Simulation summary

With HSE06, we obtain for As1 In2 Sb1 [I-42d, no. 122] a calculated lowest direct bandgap of 0.32 eV and a calculated Eg^SOC of 0.14 eV. In experiments on InAs0.50Sb0.50 (alloy, zinc blende, F-43m), the band gap is 0.11 eV (film, 5 K, magneto-infrared transmission).
With a hydrogen-like model (on r2SCAN+rVV10's band mass), we obtain for Cl on S's site in KSc3S5 [Pnma] (remark: a hydrogen-like estimate) a donor transition level below the conduction band minimum of 0.06 eV and an energy separation between the deepest defect level and the nearest band edge of 0.06 eV.
With r²SCAN, we obtain for cubic rhodium silicide [P213, no. 198] an enthalpy of formation of -0.8 eV atom⁻¹. Experiment gives RhSi (P213) a formation enthalpy of -122.17 kJ/mol.
With r²SCAN, we obtain for As4 Co1 Fe4 H1 [I4/m, no. 87] a ρ of 7.05 g/cm3, a decomposition energy ΔEd (compound minus competing phases) of 117 meV atom⁻¹, a crystal binding energy relative to isolated atoms of 3.74 eV atom⁻¹ and a density of states at the Fermi level of 0.57 per eV per atom.